DFT results

## NaLiNb2Se6 (space group R3)
HSE03 results
computed bandgap: 0.88 eV

## KLaSn2O6 (space group Amm2), -1% biaxial strain in the (010) plane
PET-OMat-S (machine-learned potential) results
volume: 13.7 Å³/atom

## HfZrVN3 (hafnium zirconium vanadium nitride) (space group Imm2), (001) in-plane biaxial strain of -1%
PBE results
net magnetization: 0.23 μ_B/atom

## fluorite-type NbH2
PBE results
volume: 7.9 Å³/atom
lab value: volume = 7.92 Å³/atom (diffraction)

## La2Cl3Br3 (space group Pm), +3.6% shear strain between [010] and [001]
PBE0 results
computed lowest direct bandgap: 5.677 eV

## hexagonal-diamond Ge, uniaxial [11-20] strain of -2.25%
PBE results
remark: without LO-TO splitting
maximum zone-center phonon frequency (no LO-TO splitting): 287 cm-1
lab value: unstrained Ge (4-layer polytype, P63/mmc): highest zone-centre phonon = 299 cm⁻¹ (powder, Raman)

## LiBeAs (lithium beryllium arsenide) (space group P4/nmm), uniaxial [100] strain of -1%
PBE0@PBE results
computed lowest direct bandgap: 2.566 eV

## SrSnO3 (strontium tin oxide) (space group Imma)
vdW-DF-cx results
computed bandgap: 1.46 eV
lab value: SrSnO3 (Pnma): optical gap = 4.1 eV (roughly, an indirect gap, at an unstated temperature)

## La2TiRuO6 (lanthanum titanium ruthenium oxide) (space group P4/mmm)
PBE+U results
density of states N(E) averaged over approximately EF ± 0.2 eV: 0.257 states/eV per atom

## SnCSi2O8 (space group P3m1), at p = 3 GPa
PBE results
computed bandgap: 2.92 eV

## In2AlP2As (space group Imm2), uniaxial [010] strain of -2%
PBEsol results
volume: 24.2 Å³/atom

## Mn-Pt-Ni compound MnPtNi6 (space group Fm-3m)
PBE results
net magnetization: 0.91 μ_B/atom